Simulation summary

formula & space group & case & method & average volume per atom [Å3/atom] & expt. \\
\hline
strontium peroxide & I4/mmm, tetragonal & +1% uniaxial strain along [100] & DFT (LDA) & 13.3 & unstrained SrO2 (I4/mmm): volume 13.76 Å³/atom (diffraction) \\